Computed values

[PBEsol+D3(BJ)] orthorhombic ordered SnS1.5Se0.5 (Pmc2_1), isolated sheet, 1 layer thick (remark: doubtful): ionisation energy = 6.2 eV
[HSE06@PBE] trigonal ordered In0.25Ga0.75P (P3m1), (11-20) face, 9.9 Å thin film: ionisation energy = 5.8 eV
[WC] MoS2 (molybdenum disulphide), isolated sheet: ionisation energy = 6.0 eV
[PBE+D3] trigonal ordered GaTe0.5Se0.5 (P3m1), isolated sheet, 4-layer stack: ionisation energy = 4.7 eV
[HSE06@PBE] rhombohedral HfSiC2 (R3m), (11-20) face, 9.9 Å thin film: ionisation energy = 4.1 eV
[HSE06@PBE] 3C-gallium(III) phosphide, (110) face, 13.5 Å thin film: ionisation energy = 5.7 eV; vs expt.: ionisation energy = 5.95 eV ((110) face)
[HSE06@PBE] 2H beta-gallium(II) selenide, isolated sheet, 3-layer stack: ionisation energy = 5.7 eV; vs expt.: GaSe (P-6m2): ionisation energy = 5.4 eV (ultraviolet photoemission in ultrahigh vacuum)
[HSE06@PBE] AgP2BiSe6 (R-3), sheet, 1 layer (remark: doubtful): ionisation energy = 6.3 eV
[rev-vdW-DF2] Sc3In2N5 (Immm), (010) surface, 6.8 Å film: ionisation energy = 4.3 eV
[r²SCAN] diamond-cubic Ge (Fd-3m), (311) surface, 8.7 Å film, hydrogen-capped: ionisation energy = 5.0 eV
[HSE06] α-cristobalite SiO2 (P41212), (001) surface, 6.9 Å film: ionisation energy = 9.1 eV; vs expt.: SiO2 (amorphous): ionisation energy = 9.4 eV
[PBE+D3(BJ)] tetragonal PbF4 (lead tetrafluoride) (I4/mmm), isolated sheet, 1 layer thick: ionisation energy = 10.5 eV
[GGA-PBE] SrH2 (strontium hydride), (111)-cut slab, ~10 Å thick, outermost H replaced by Br: ionisation energy = 6.6 eV
[GGA-PBE] tetragonal SiHfO4 (P4/nbm), (100) face, 10.1 Å thin film: ionisation energy = 7.5 eV
[PBE+D3(BJ)] tetragonal AgCuIn2S4 (I-4), (100) face, 8.4 Å thin film: ionisation energy = 4.9 eV
[PBE+D3(BJ)] rhombohedral ordered InTe0.5Se0.5 (R3m), isolated sheet, 2-layer stack (remark: doubtful): ionisation energy = 5.1 eV